Calculated properties

- antifluorite magnesium silicide: GGA-PBEsol (remark: without LO-TO splitting) highest phonon wavenumber at q = 0 (without LO–TO splitting) 282 1/cm; vs measured: highest zone-centre phonon 267 cm⁻¹ (at 300 K)
- rock-salt HfC (space group Fm-3m), +3% uniaxial strain along [001], other dimensions held: PET-OMAD-S (machine-learned potential) (remark: without LO-TO splitting) highest phonon wavenumber at q = 0 (without LO–TO splitting) 398 1/cm
- YMg (space group Pm-3m), fixed YZn cell: optB88-vdW (remark: without LO-TO splitting) highest phonon wavenumber at q = 0 (without LO–TO splitting) 275 1/cm
- Cu3Au-type PdCu3, under biaxial strain of +1.6% in the (001) plane, other dimensions fixed: MEAM (force field) (remark: without LO-TO splitting) highest phonon wavenumber at q = 0 (without LO–TO splitting) 195 1/cm
- CrB-type tantalum monoboride: PET-OMAD-S (machine-learned potential) (remark: without LO-TO splitting) highest phonon wavenumber at q = 0 (without LO–TO splitting) 604 1/cm
- sodium iodide (space group Fm-3m): GGA-PBE (remark: without LO-TO splitting) highest phonon wavenumber at q = 0 (without LO–TO splitting) 103 1/cm; vs measured: NaI (Fm-3m): highest zone-centre phonon 115 cm⁻¹ (film, far-infrared transmission)
- ZrNCl (space group R-3m), at 1.5 GPa: PBE+D3(BJ) (remark: without LO-TO splitting) highest phonon wavenumber at q = 0 (without LO–TO splitting) 607 1/cm; vs measured: ZrNCl (R-3m) at ambient pressure: highest zone-centre phonon 601 cm⁻¹ (Raman scattering)
- Sn2GeSi (space group P-4m2): SevenNet-l3i5 (machine-learned potential) (remark: without LO-TO splitting) highest phonon wavenumber at q = 0 (without LO–TO splitting) 315 1/cm
- TiTaAl2 (space group P4/mmm): PET-OMAD-S (machine-learned potential) (remark: without LO-TO splitting) highest phonon wavenumber at q = 0 (without LO–TO splitting) 304 1/cm
- D022 TlPd3: GGA-PBEsol (remark: without LO-TO splitting) highest phonon wavenumber at q = 0 (without LO–TO splitting) 193 1/cm
- antifluorite Mg2Ge (space group Fm-3m), at 4.5 GPa: GGA-PBEsol (remark: without LO-TO splitting) highest phonon wavenumber at q = 0 (without LO–TO splitting) 279 1/cm
- In2GaP3 (space group I-4m2): PET-OMAD-S (machine-learned potential) (remark: without LO-TO splitting) highest phonon wavenumber at q = 0 (without LO–TO splitting) 336 1/cm
- RuIr (space group P4/mmm), on the lattice of NbIr: GGA-PBE (remark: without LO-TO splitting) highest phonon wavenumber at q = 0 (without LO–TO splitting) 92 1/cm
- Heusler HfNi2Al (space group Fm-3m): GGA-PBEsol (remark: without LO-TO splitting) highest phonon wavenumber at q = 0 (without LO–TO splitting) 288 1/cm
- marcasite-type ruthenium diarsenide, under biaxial strain of +2% in the (001) plane, other dimensions fixed: GGA-PBEsol (remark: without LO-TO splitting) highest phonon wavenumber at q = 0 (without LO–TO splitting) 285 1/cm
- zinc-blende ZnS (space group F-43m), -1.6% uniaxial strain along [111]: GGA-PBEsol (remark: without LO-TO splitting) highest phonon wavenumber at q = 0 (without LO–TO splitting) 288 1/cm; vs measured: unstrained ZnS (F-43m): highest zone-centre phonon 278 cm⁻¹ (at 16 K, by Raman scattering)
- K2HgO2 (space group I4/mmm): PET-OMAD-S (machine-learned potential) (remark: without LO-TO splitting) highest phonon wavenumber at q = 0 (without LO–TO splitting) 622 1/cm
- ceria (CeO2) (space group Fm-3m), -1% biaxial strain in the (001) plane: GGA-PBEsol (remark: without LO-TO splitting) highest phonon wavenumber at q = 0 (without LO–TO splitting) 452 1/cm; vs measured: unstrained CeO2 (cubic fluorite, Fm-3m): highest zone-centre phonon 464 cm⁻¹ (ceramic, 300 K, Raman scattering)
- half-Heusler MgNiSb: PET-OMAD-S (machine-learned potential) (remark: without LO-TO splitting) highest phonon wavenumber at q = 0 (without LO–TO splitting) 260 1/cm
- Ag2ZnGe (space group F-43m): GGA-PBEsol (remark: without LO-TO splitting) highest phonon wavenumber at q = 0 (without LO–TO splitting) 132 1/cm
- RuPtAgGa (space group F-43m), on the lattice of RuPtAgAl: GGA-PBEsol (remark: without LO-TO splitting) highest phonon wavenumber at q = 0 (without LO–TO splitting) 217 1/cm
- rock-salt PbSe (space group Fm-3m), at 2 GPa: GGA-PBEsol (remark: without LO-TO splitting) highest phonon wavenumber at q = 0 (without LO–TO splitting) 68 1/cm; vs measured: PbSe (Fm-3m) at ambient pressure: zone-centre TO phonon 5.4 meV (far-infrared reflection)
- Ta2RhAl5 (space group P4/mmm): r²SCAN (remark: without LO-TO splitting) highest phonon wavenumber at q = 0 (without LO–TO splitting) 350 1/cm
- MgZnSe2 (space group R-3m): GGA-PBEsol (remark: without LO-TO splitting) highest phonon wavenumber at q = 0 (without LO–TO splitting) 270 1/cm
- Ca3BN3 (space group P4/mmm), under biaxial strain of -3.6% in the (001) plane: GGA-PBE (remark: without LO-TO splitting) highest phonon wavenumber at q = 0 (without LO–TO splitting) 1698 1/cm
- B2 AuMg (space group Pm-3m): GGA-PBEsol (remark: without LO-TO splitting) highest phonon wavenumber at q = 0 (without LO–TO splitting) 206 1/cm
- Ti2RuMo (space group P4/mmm): GGA-PBEsol (remark: without LO-TO splitting) highest phonon wavenumber at q = 0 (without LO–TO splitting) 330 1/cm
- TiCuAl (space group I4mm): r²SCAN (remark: without LO-TO splitting) highest phonon wavenumber at q = 0 (without LO–TO splitting) 310 1/cm
- AlB2-type ScB2 (space group P6/mmm), -0.8% biaxial strain in the (10-10) plane: CHGNet 0.3.0 (machine-learned potential) (remark: without LO-TO splitting) highest phonon wavenumber at q = 0 (without LO–TO splitting) 573 1/cm
- TiWMoAl (space group F-43m): GGA-PBE (remark: without LO-TO splitting) highest phonon wavenumber at q = 0 (without LO–TO splitting) 328 1/cm
- HfMoC (space group P3m1): r²SCAN (remark: without LO-TO splitting) highest phonon wavenumber at q = 0 (without LO–TO splitting) 618 1/cm
- YRh3Ga (space group Pm-3m): GGA-PBEsol (remark: without LO-TO splitting) highest phonon wavenumber at q = 0 (without LO–TO splitting) 415 1/cm